DFT results

Calculations on TaNbP2 (space group Pm) with HSE06 hybrid DFT yield a calculated bandgap energy of 0.00 eV. Calculations on ScGaN2 (space group P3m1) with B3LYP yield a calculated bandgap energy of 4.08 eV. Calculations on InNaO (space group P4/mmm) (+2% biaxial strain in the (001) plane) with rVV10 yield a calculated bandgap energy of 0.00 eV. Calculations on rock-salt CdS (space group Fm-3m) with PBE+D3(BJ)+SOC yield a calculated bandgap energy of 0.23 eV. Measurements on CdS (phase not stated) find a band gap of 2.4 eV (bulk macrocrystals). Calculations on zinc-blende AlP (space group F-43m) with GW (G₀W₀@LDA) yield a calculated bandgap energy of 2.42 eV. Experimentally, it has a band gap of 2.45 eV (300 K, indirect absorption edge). Calculations on InTe (space group P63/mmc) with PBEsol0 yield a calculated bandgap energy of 1.31 eV. As measured, InTe (P63/mmc) has a band gap of 1.8 eV (film, 2 layers, scanning tunnelling spectroscopy). With B3PW91, we obtain for CuSbCl4 (space group C2/m) a calculated bandgap energy of 1.90 eV. Calculations on La2RuScO6 (space group I4/m) (on the lattice of La2RuAlO6) with DFT (PBE) yield a calculated bandgap energy of 0.00 eV. Calculations on HfPtS4 (space group P3m1) with rev-vdW-DF2 yield a calculated bandgap energy of 0.68 eV. With HSE06@PBE, we obtain for Cd3ZnS4 (space group Cm) a calculated bandgap energy of 2.22 eV. With DFT (PBEsol), we obtain for 2H delafossite CuAlO2 a calculated bandgap energy of 1.96 eV. Calculations on WSnS4 (space group Imma) (+1% axial strain in the [010] direction) with DFT (PBEsol) yield a calculated bandgap energy of 0.00 eV. Calculations on ZrTiSi2 (space group Pmm2) (at 10 GPa) with WC yield a calculated bandgap energy of 0.00 eV. With r2SCAN meta-GGA, we obtain for a sheet of MoO3 (-1% uniaxial strain in its plane, at right angles to a shortest lattice vector) a calculated bandgap energy of 2.00 eV. Calculations on HgZnSSe (space group R3m) with HSE06@PBE yield a calculated bandgap energy of 1.05 eV. Calculations on Sc3Ga2AlN6 (space group Cm) (on the lattice of In3Ga2AlN6) with DFT (PBEsol) yield a calculated bandgap energy of 2.60 eV. Calculations on α-AuSe (relaxed from C2/m polymorph 2) with r2SCAN+rVV10 yield a calculated bandgap energy of 0.00 eV. Experimentally, AuSe (β, C2/m) has a band gap of 0.7 eV (bulk). Calculations on Hf2Fe4SnC (space group P4/mmm) (in the Ti2Fe4SnC lattice) with DFT (PBEsol) yield a calculated bandgap energy of 0.00 eV. With PBE0@PBE, we obtain for CaSiO3 (space group Pm-3m) (in the PbSiO3 lattice) a calculated bandgap energy of 4.37 eV. Calculations on Li2BaSrF6 (space group P4/mmm) with DFT (PBEsol) yield a calculated bandgap energy of 6.61 eV. With PBE0, we obtain for InBNP (space group P3m1) (at 4 GPa) a calculated bandgap energy of 1.47 eV. Calculations on 3C-GeC with r2SCAN meta-GGA yield a calculated bandgap energy of 1.91 eV. Calculations on HfGeSi2O8 (space group P3m1) (3 GPa) with DFT (PBEsol) yield a calculated bandgap energy of 4.34 eV. With DFT (PBE), we obtain for WReO6 (space group P4/mmm) (at 2.5 GPa) a calculated bandgap energy of 0.00 eV. With DFT (PBEsol), we obtain for LaYAl2O6 (space group R32) (-3% biaxial strain parallel to (10-10), zero out-of-plane strain) (remark: doubtful: the cells may differ in a second way, such as a distortion that only some of them made, so their differences needn't come from the stated change) a calculated bandgap energy of 3.99 eV. With AM05, we obtain for ZrMoCS (space group P-6m2) ((0001) in-plane biaxial strain of +0.5%) a calculated bandgap energy of 0.00 eV. With HSE06@PBE, we obtain for rock-salt LiF (+1% biaxial strain parallel to (001), zero out-of-plane strain) a calculated bandgap energy of 10.84 eV. As measured, unstrained LiF (Fm-3m) has a band gap of 13.7 eV (single crystal, optical absorption). Calculations on Ni6GaAl (space group P4/mmm) (3 GPa) with DFT (PBE) yield a calculated bandgap energy of 0.00 eV. With DFT (PBEsol), we obtain for Sc3Al2InN6 (space group C2/m) ((001) in-plane biaxial strain of +3%) a calculated bandgap energy of 0.75 eV. Calculations on B1 InN ((001) in-plane biaxial strain of -2.25%) with MS2 (remark: doubtful: the gap is so narrow that the bands may be crossed or inverted) yield a calculated bandgap energy of 0.13 eV. When unstrained InN (P63mc) is measured, the band gap is 0.7 eV (photoluminescence). With HSE06@PBE, we obtain for K2S3 (space group Cmc21) a calculated bandgap energy of 2.31 eV. Calculations on CdZnTe2 (space group P-3m1) with rev-vdW-DF2 (remark: doubtful: the gap is so narrow that the bands may be crossed or inverted) yield a calculated bandgap energy of 0.09 eV.